| compound | space group | case | functional | result | experiment |
|---|---|---|---|---|---|
| orthorhombic Y2Co3Ga9 | Cmcm, orthorhombic | - | GGA-PBE | maximum atom-resolved spin moment 0.000 μ_B | - |
| orthorhombic SrV3O7 | Pmmn, orthorhombic | - | r²SCAN | maximum atom-resolved spin moment 1.050 μ_B | - |
| tetragonal Cs2BaV4O12 | P4/mmm, tetragonal | - | PBE+U | maximum atom-resolved spin moment 0.000 μ_B | - |
| rhombohedral vanadium(II) oxide (VO) | R-3m, rhombohedral | -1% uniaxial deformation along [0001] | PBE+U | maximum atom-resolved spin moment 2.486 μ_B; ΔE vs. the undeformed cell 0.500 meV/atom; uniaxial stress (+ tensile, − compressive) -1.530 GPa | - |
| monoclinic manganese thiophosphate (MnPS3) | C2/m, monoclinic | - | DFT-LDA | maximum atom-resolved spin moment 1.867 μ_B | ordered moment 4.43 μB (for Mn, by neutron diffraction) |
| orthorhombic CrTaO3F2 | Cmcm, orthorhombic | - | PBE+U | maximum atom-resolved spin moment 2.900 μ_B | - |
| monoclinic MnZnSb2O7 | C2, monoclinic | -0.8% uniaxial deformation along [010] | GGA-PBE | maximum atom-resolved spin moment 4.418 μ_B; ΔE vs. the undeformed cell 0.153 meV/atom; uniaxial stress (+ tensile, − compressive) -0.267 GPa | - |
| hexagonal Ba3Ni2MoO9 | P63/mmc, hexagonal | - | r²SCAN | maximum atom-resolved spin moment 1.160 μ_B | - |
| CoCl2 | - | sheet, +4% uniaxial strain along a shortest lattice vector | WC | maximum atom-resolved spin moment 2.484 μ_B | - |
| orthorhombic CaLaCrO4 | Cmcm, orthorhombic | - | r²SCAN | maximum atom-resolved spin moment 2.740 μ_B | - |
| rhombohedral manganous sulfide (MnS) | R-3m, rhombohedral | biaxial ε_∥ = +1.6%, (0001) plane | revTPSS | maximum atom-resolved spin moment 4.194 μ_B | unstrained MnS (Fm-3m): ordered moment 4.54 μB (powder, for Mn, 4.2 K, neutron diffraction) |
| tetragonal In2MnZrTe4 | I-42m, tetragonal | - | GGA-PBEsol | maximum atom-resolved spin moment 3.977 μ_B | - |